Calculated properties

We ran rVV10 on C10H4Bi2S2 (space group #14) ((001) in-plane biaxial strain of -1%) and found that its volume is 14.2 Å³ per atom.
We ran GAM on Cr3GaC2 (space group #194) and found that its energy of formation is 0.24 eV per atom.
We ran hybrid DFT (HSE06) on Zn4NiAuGa2 (space group P4/mmm) and found that its density of states within about 0.2 eV of the Fermi level is 0.237 states/eV per atom.
When BiAs7S12 (space group #6) (ε_biax = +1.6% in the (010) plane, all other strains zero) is calculated with HSE06+D3(BJ), the theoretical smallest direct gap is 1.700 eV.
We ran HSE06+D3 on La2Te2S (space group #166) ((0001) in-plane biaxial strain of -1.5%) and found that its theoretical smallest direct gap is 1.778 eV, its hole mass (harmonic mean over directions) is 0.554 m_e, its energy relative to the unstrained cell is 3.514 meV/atom and its mean in-plane stress, positive in tension is -1.019 GPa.
We ran optB88-vdW on Hf2PdNiSi4 (space group #6) (remark: doubtful: it includes the strain energy of another functional's geometry) and found that its energy of formation is -0.35 eV per atom.
When PbCd4S5 (space group #139) is calculated with PET-OMat-S (machine-learned potential), the volume is 22.2 Å³ per atom.
When IrF4 (space group Fdd2) (+0.5% biaxial strain in the (100) plane) is calculated with hybrid DFT (HSE06), the theoretical band gap is 1.77 eV.
We ran DFT (PBEsol) on BaCaF2 (space group #166) and found that its energy of formation is -2.92 eV per atom.
We ran r2SCAN+rVV10 on MoSnS2Se2 (space group #12) (same cell size and shape as HfSnS2Se2) and found that its density of states within about 0.2 eV of the Fermi level is 0.390 states/eV per atom, its shear modulus (Hill average) is 15.68 GPa, its Young's modulus (Hill average) is 36.65 GPa and its Poisson's ratio (Hill average) is 0.168.
When Ag3Cu (space group #59) is calculated with DFT (PBEsol), the bulk modulus is 126 GPa.
When MgTcF6 (space group #148) is calculated with MS0 (remark: doubtful: it includes the strain energy of another functional's geometry), the energy of formation is -2.53 eV per atom.
We ran optB88-vdW on Ga2PAs (space group P-4m2) and found that its volume is 22.7 Å³ per atom.
When HfGa2-type TiAl2 is calculated with DFT (r2SCAN), the volume is 15.7 Å³ per atom. In the lab, TiAl2 (Cmmm) shows a volume of 16.09 Å³/atom (diffraction).
When CoMnVS4 (space group Cm) (spins up-up-down) is calculated with MS-PBEl (remark: doubtful: it includes the strain energy of another functional's geometry), the energy relative to the parallel start is 20.72 meV per Mn atom.
When NiGe (space group #12) (ε_biax = +1.5% in the (001) plane, all other strains zero) is calculated with DFT (r2SCAN), the density of states within about 0.2 eV of the Fermi level is 0.389 states/eV per atom, the energy relative to the unstrained cell is 6.196 meV/atom and the mean in-plane stress, positive in tension is 4.779 GPa.